Al2SiO5 in Pnnm / DFT-HSE06 / atomic volume: 11 Å³/atom; vs experiment: volume = 10.70 Å³/atom (298 K, diffraction)
Sc3Si4Bi3 in P-62m / r2SCAN+rVV10 / formation energy per atom: -0.4 eV/atom
GeSi2P4 in C2/m / r2SCAN+rVV10 / formation energy per atom: -0.1 eV/atom
PtAu2MoO6 in Pca21, no spin / DFT-r2SCAN / atomic volume: 13 Å³/atom